Computed values

Q: What does r²SCAN+rVV10 give for the H_i[0] defect in trigonal strontium hafnium vanadium oxide (Sr3HfV2O9) [P-3m1, #164] (cell size N_atoms = 30)?
A: The DOS within ~0.4 eV of EF is 0.189 states/eV per atom, the near-EF spin polarization is 97.49 %, the net μ_spin per cell is 3 μB and the maximum spin magnetic moment on a single atom is 0.858 μB.

Task: estimate the HSE06 result for triclinic Co3IrSb4P4 [P1, #1].
Answer: E_f -0.39 eV/atom

Q: What does PBEsol give for hexagonal cobalt hafnium silicide (Co6HfSi4) [P-6m2, #187]?
A: The calculated electronic band gap is 0.00 eV.

Q: What does PBEsol give for tetragonal intermetallic Mn4Ni5PdCu2 [I4mm, #107]?
A: The DOS within ~0.4 eV of EF is 0.670 states/eV per atom, the near-EF spin polarization is -0.25 %, the maximum spin magnetic moment on a single atom is 3.374 μB and the alloy formation enthalpy from the P4/mmm parent compounds Mn2Pd3Cu and Mn2Ni3Cu is 21.48 meV atom⁻¹.

Task: estimate the PBEsol result for the (010) facet of orthorhombic hafnium indium antimonide (Hf6In5Sb) [Cmmm, #65] (t_film = 19.8 Å).
Answer: calculated electronic band gap 0.00 eV

Task: estimate the HISS result for the (110) facet of tetragonal intermetallic WRu2Zn [P4/mmm, #123] (t_film = 4.3 Å).
Answer: E_vac − EF 4.87 eV

Task: estimate the r²SCAN+SOC result for the (110) surface of V5WRu4 [P4/mmm] (6.3 Å film).
Answer: DOS within ~0.2 eV of EF 0.892 states/eV per atom

Task: estimate the r2SCAN result for the Nb_Ge defect in A15 V3Ge (1-in-8 replacement).
Answer: DOS within ~0.4 eV of EF 1.061 states/eV per atom

Task: estimate the r²SCAN+rVV10 result for the (11-20) facet of rhombohedral intermetallic Pd2NiAu [R-3m, #166] (t_film = 5.5 Å) (remark: doubtful: it includes the strain energy of another functional's geometry).
Answer: E_surf 1.97 J/m²

Task: estimate the PBEsol result for the Pb_Sn defect (site 3 of 8) in triclinic ordered Sn0.5Ge0.4375Si0.0625 [P1, #1] (1-in-16 replacement).
Answer: energy of substitution 0.56 eV

When Ba2CuSi2O7 (P-421m) is measured, the volume is 15.19 Å³/atom (diffraction).
Task: estimate the r²SCAN0 result for tetragonal Ba2CuSi2O7 [P-421m, #113].
Answer: atomic volume 15.1 Å3/atom

Q: What does PBEsol give for the Li_Zn defect (site 3 of 3) in tetragonal cadmium zinc telluride (CdZn5Te6) [P-4m2, #115] (1-in-10 replacement)?
A: The energy of substitution is 0.00 eV.

Task: estimate the GLLB-SC result for a 2D sheet of trigonal SnZnSSe [P3m1, #156] (2-layer).
Answer: hole effective mass mh* harmonically averaged over directions 2.266 mₑ

Q: What does rMS-RPBEl give for the As_Sb defect in tetragonal titanium palladium antimonide (TiPd2Sb) [P4/mmm, #123] (1-in-8 replacement) (remark: doubtful: it includes the strain energy of another functional's geometry)?
A: The energy of substitution is 0.05 eV.

In the lab, Ti2N (P42/mnm) shows a formation enthalpy of -397.4 kJ/mol (handbook value quoted as experimental).
Q: What does PET-OMat-S (machine-learned potential) give for epsilon-Ti2N [P42/mnm]?
A: The E_f is -1.37 eV/atom.

Q: What does r2SCAN give for ScNi2Al3 [P63/mmc]?
A: The unit-cell edge length a is 4.038 angstrom and the lattice constant c is 12.50 angstrom.